DFT results

GGA-PBEsol gives Ge2Si2TiV (space group F222) an average volume per atom of 14.0 Å³/atom. MACE-MPA-0 (machine-learned potential) predicts that Nb2CrMnP2 (space group Pmn21) has an average volume per atom of 13.3 Å³/atom. MACE-MPA-0 (machine-learned potential) gives half-Heusler HfNiSn (space group F-43m) an average volume per atom of 19.0 Å³/atom. In the lab, it shows a volume of 18.76 Å³/atom (diffraction). GGA-PBE predicts that NbV (space group Pm-3m) has an average volume per atom of 15.9 Å³/atom. GGA-PBE predicts that MgN8Si4Zn3 (space group P1) has an average volume per atom of 10.6 Å³/atom. LDA predicts that MgPb (space group P4/mmm) has an average volume per atom of 24.6 Å³/atom. LDA predicts that wurtzite BN has an average volume per atom of 5.8 Å³/atom. As measured, BN (F-43m) has a volume of 5.91 Å³/atom (diffraction). GGA-PBEsol gives AlAuGa (space group P4mm) an average volume per atom of 17.9 Å³/atom. r²SCAN+rVV10 gives Sc2InGaO6 (space group R3) an average volume per atom of 11.3 Å³/atom. GGA-PBEsol predicts that NaAs (space group P212121) has an average volume per atom of 24.0 Å³/atom. SevenNet-l3i5 (machine-learned potential) gives ZrSiO4 (space group I41/amd) an average volume per atom of 11.3 Å³/atom. Measurements on it find a volume of 10.99 Å³/atom (diffraction). LDA predicts that AsCl5Mg4 (space group P-62m) has an average volume per atom of 23.8 Å³/atom. AM05 predicts that NiPtSi (space group P-62m) (remark: doubtful: it relaxed to a cell whose proportions differ from the given one's by over 8%) has an average volume per atom of 12.7 Å³/atom. r²SCAN predicts that IrAgSi2 (space group Pmn21) has an average volume per atom of 15.3 Å³/atom. PBEsol+D3(BJ) predicts that ClPZn2 (space group P3m1) has an average volume per atom of 21.2 Å³/atom. PET-OMat-S (machine-learned potential) predicts that CoNiSi6V (space group I4mm) has an average volume per atom of 13.7 Å³/atom. MACE-MPA-0+D3(BJ) (machine-learned potential) gives AsGa3P2 (space group Cmc2_1) an average volume per atom of 21.2 Å³/atom. MACE-MPA-0+D3(BJ) (machine-learned potential) predicts that O3SrZr (space group Imma) has an average volume per atom of 14.2 Å³/atom. As measured, O3SrZr (Pnma) has a volume of 13.79 Å³/atom (diffraction). PET-MAD-S 1.6 (machine-learned potential) gives Al2As5GaInSb (space group Cm) an average volume per atom of 25.4 Å³/atom. PET-OMat-S (machine-learned potential) gives AlGa2N3 (space group Pm) an average volume per atom of 11.4 Å³/atom. LDA gives Ge2S3Sb4Te5 (space group Pm) an average volume per atom of 26.8 Å³/atom. EAM (force field) predicts that hcp Re has an average volume per atom of 14.7 Å³/atom. In the lab, it shows a volume of 14.71 Å³/atom (diffraction). MACE-MPA-0 (machine-learned potential) gives AsGa2In4P3Sb2 (space group Cm) an average volume per atom of 27.9 Å³/atom. GGA-PBEsol predicts that KNa (space group Pm-3m) has an average volume per atom of 51.9 Å³/atom.